DFT results

L12 ZrAl3 (space group Pm-3m)
functional: revTPSS
volume: 16.9 Å³/atom
observed: ZrAl3 (I4/mmm): volume = 17.28 Å³/atom (diffraction)

LaTi2NiPd (space group I4mm)
functional: DFT-HSE06
bulk modulus: 99 GPa

Ge3C (space group P3m1)
functional: DFT-PBEsol
phonon-limited resistivity at 300 K: 46.4 μΩ cm

CaMg2Bi2 (space group P-3m1), under 2 GPa pressure
functional: DFT-r2SCAN
volume: 28.7 Å³/atom
observed: CaMg2Bi2 (P-3m1) at ambient pressure: volume = 29.57 Å³/atom (173 K, diffraction)

Ag5Sn (space group P-62m)
functional: r2SCAN+rVV10
energy of formation: 0.00 eV/atom

Li4ZnN2 (space group R-3m)
functional: DFT-r2SCAN
lattice constant a: 3.601 Å
lattice constant c: 19.08 Å
density: 2.817 g/cm³
mean distance to the nearest neighbour: 1.958 Å

Ca2Au (space group Cmce), uniaxially strained by -1% along [100]
functional: DFT-HSE06
remark: without LO-TO splitting
top optical phonon: 173 cm-1

rhombohedral LaAlO3 (space group R-3c), -4.5% biaxial strain in the (0001) plane, other dimensions held
functional: DFT-PBEsol
remark: without LO-TO splitting
top optical phonon: 871 cm-1

scheelite-type PbWO4 (space group I41/a), started as I41/a
functional: DFT-r2SCAN
lattice constant a: 5.481 Å
lattice constant c: 12.03 Å
density: 8.363 g/cm³
mean distance to the nearest neighbour: 1.925 Å
shortest distance from W to another atom: 1.787 Å
observed: a = 5.462, c = 12.048 Å (PbWO4-I, scheelite type), density = 8.46 g/cm³ (given as specific gravity)

Li2TlPO4 (space group I-42m), uniaxially strained by -1% along [100]
functional: DFT-r2SCAN
energy relative to the unstrained cell: 0.158 meV/atom
uniaxial stress, positive in tension: -0.395 GPa

BeCdGeO4 (space group I-4)
functional: SCAN0
calculated band gap: 5.40 eV

NaRuF6 (space group R-3), ε_biax = -0.5% in the (0001) plane
functional: DFT-r2SCAN
volume: 14.4 Å³/atom

ordered In1.5Ga0.5O3 (space group Cmc2_1), under 12 GPa pressure
functional: DFT-PBEsol
remark: without LO-TO splitting
top optical phonon: 709 cm-1

InAlN2 (space group P3m1), -1.6% uniaxial strain along [1-100]
functional: DFT-PBEsol
remark: without LO-TO splitting
top optical phonon: 712 cm-1

Ga6N2P2BiSb (space group P1)
functional: PET-OMat-S (machine-learned potential)
shear modulus (Hill average): 40.41 GPa
Young's modulus (Hill average): 102.3 GPa
highest zone-centre vibration of the computed cell: 529.5 cm⁻¹
energy of mixing from Ga3NPSb and Ga3NPBi in the Cm structure: 3.309 meV/atom
Poisson's ratio (Hill average): 0.266
longitudinal speed of sound in a polycrystal: 4.671 km/s

Cr2MoVN4 (space group P3m1), under biaxial strain of +2.4% in the (0001) plane, other dimensions fixed
functional: MACE-MPA-0 (machine-learned potential)
lowest optical phonon at the zone centre (negative if imaginary): 111.4 cm⁻¹